[HSE06@PBE] defect chalcopyrite zinc gallium selenide: theoretical band gap = 2.39 eV [observed: band gap 2.2 eV (defect chalcopyrite, 298 K, approximate)]
[DFT (PBE)] Al2GaN3 (#8), Cm ordering, 50% unlike pairs: total energy with respect to the Cm configuration with 39% unlike-atom pairs = -1.575 meV atom⁻¹
[hybrid DFT (HSE06)] Rb3PBr6 (Fm-3m), at 1 GPa: theoretical direct band gap = 3.220 eV
[PW91] GaInAg2S4 (#40): theoretical band gap = 0.00 eV
[DFT (PBE)] NbScH2 (#47), [100] axis strained uniaxially by +0.8%: a = 3.093 Å, b lattice parameter = 3.086 Å, length of lattice vector c = 4.905 Å, crystallographic density D_x = 4.962 g/cc, average nearest-neighbor distance ⟨d_NN⟩ = 1.952 Å, shortest bond length from Nb to its first coordination sphere = 1.931 Å
[DFT (PBE)] CrFeO3 (R3c): a = 5.017 Å, length of lattice vector c = 13.62 Å, crystallographic density D_x = 5.230 g/cc, average nearest-neighbor distance ⟨d_NN⟩ = 1.949 Å, shortest bond length from Fe to its first coordination sphere = 1.949 Å, longest Fe–X distance (X = first-shell neighbor) = 2.152 Å [observed: CrFeO3 (R-3c): density 5 g/cm³]
[rev-vdW-DF2] lead(II) bromide (PbBr2) (#64), (001) in-plane biaxial strain of +0.5%: mean atomic volume = 36.3 Å3/atom [observed: unstrained PbBr2 (Pnma): volume 30.34 Å³/atom (diffraction)]
[LAK] TiZrLi4Si2O10 (#99), (001) in-plane biaxial strain of -1.2%: mean atomic volume = 10.6 Å3/atom
[DFT (LDA)] SnHfO4 (#65), (100) in-plane biaxial strain of +1.6%: conduction-band effective mass = 0.34 m_0
[PET-OMat-S (machine-learned potential)] hcp scandium (#194): Voigt–Reuss–Hill shear modulus = 24.59 GPa, E_Hill = 63.41 GPa, elastic modulus C11 = 79.28 GPa, elastic modulus C12 = 35.63 GPa, elastic modulus C13 = 33.09 GPa, elastic modulus C33 = 89.85 GPa [observed: shear modulus 29.4 GPa (α, hcp, 300 K), Young's modulus 75.2 GPa (α, hcp, 300 K), C11 99.3 GPa (295 K, measured values compiled by Hearmon), C12 44.8 GPa (single crystal, 300 K), C13 29.4 GPa (α, close-packed hexagonal, single crystal, 300 K), C33 107 GPa (single crystal)]
[DFT (PBEsol)] Cd4MgSe2Te3 (#119): a = 4.486 Å, length of lattice vector c = 31.03 Å, crystallographic density D_x = 5.397 g/cc, average nearest-neighbor distance ⟨d_NN⟩ = 2.710 Å, shortest bond length from Mg to its first coordination sphere = 2.594 Å, longest Mg–X distance (X = first-shell neighbor) = 2.594 Å
[DFT (LDA)] Mo4GaSe8 (F-43m), -0.8% biaxial strain in the (001) plane (remark: doubtful: the smearing may have much effect on the result): magnetic moment per atom = 0.00 μ_B/atom
[HSE03] GeHfO4 (F-43m): theoretical direct band gap = 5.919 eV
[rigid-ion Morse (force field)] Zn5Mg2O7 (#8), (001) in-plane biaxial strain of -2.4%: mean atomic volume = 11.5 Å3/atom
[WC] ZrPtSi2 (Pmc21): density of states within about 0.2 eV of the Fermi energy = 0.500 states/eV per atom
[r2SCAN0] WMoS2Se2 (P3m1): theoretical band gap = 1.38 eV [observed: WMoS2Se2 (alloy, P63/mmc): optical gap 1.74 eV (nanostructure, UV-Vis absorbance)]
[PET-OMAD-S (machine-learned potential)] NbTaN2 (#44), (100) in-plane biaxial strain of -1%: mean atomic volume = 10.5 Å3/atom
[LAK] OsTaLi2O6 (#146) (remark: doubtful: it includes the strain energy of another functional's geometry): ΔH_f = -2.32 eV atom⁻¹
[DFT (PBEsol)] Zn3MgO4 (#8), (001) in-plane biaxial strain of +4.5%: theoretical band gap = 0.92 eV [observed: Mg0.25Zn0.75O (alloy, wurtzite, P63mc): band gap 3.8 eV (film, 300 K, optical absorption)]
[DFT (PBEsol)] calcite LuBO3 (R-3c): mean atomic volume = 11.2 Å3/atom [observed: volume 11.31 Å³/atom (diffraction)]
[DFT (PBE)] titania (TiO2) (#154): mean atomic volume = 20.2 Å3/atom [observed: TiO2 (P42/mnm): volume 10.41 Å³/atom (diffraction)]
[r2SCAN+D3(BJ)] SnSSe (#156), (0001) in-plane biaxial strain of -1.2%: theoretical band gap = 0.61 eV [observed: SnSSe (alloy, P-3m1): band gap 1.59 eV (nanostructure, diffuse reflectance)]
[DFT (r2SCAN)] dolomite-type BaB2SnO6: mean atomic volume = 12.9 Å3/atom
[DFT (PBE)] Sn3PbSr2O9 (#123), at p = 4 GPa: theoretical band gap = 1.29 eV
[DFT (PBEsol)] strontium disilicide (SrSi2) (#164): Debye temperature derived from elastic moduli = 369.3 K [observed: SrSi2 (P4332): Debye temperature 380 K (polycrystal, from elastic constants, quoted from Hashimoto et al.)]
[DFT (PBEsol)] Pt3Fe (#123): density of states within about 0.4 eV of the Fermi energy = 0.899 states/eV per atom, highest spin moment of any atom = 3.309 μB [observed: Pt3Fe (Cu3Au type, Pm-3m): ordered moment 3.3 μB (for Fe, atomically ordered, neutron diffraction)]
[DFT (PBEsol)] MnPd (P-6m2) (remark: not the ground state): mean atomic volume = 14.5 Å3/atom [observed: MnPd (P4/mmm): volume 14.84 Å³/atom (diffraction)]
[r2SCAN+rVV10] TlI, sheet, +6% biaxial strain in its plane: strain energy E_s = 33.75 meV atom⁻¹, mean in-plane 2D stress (positive = tensile) = 1.270 N/m
[DFT (LDA)] Sc6NiTe2 (P-62m): density of states within about 0.2 eV of the Fermi energy = 1.287 states/eV per atom
[DFT (PBEsol)] MgHgCu3S5 (R3m): density of states within about 0.2 eV of the Fermi energy = 0.580 states/eV per atom
[WC] MnCuP (#129), under uniaxial strain of +2.4% in the [100] direction, other dimensions fixed: magnetic moment per atom = 0.00 μ_B/atom
[EAM (force field)] L12 CuAu3: mean atomic volume = 15.7 Å3/atom [observed: volume 15.76 Å³/atom (diffraction)]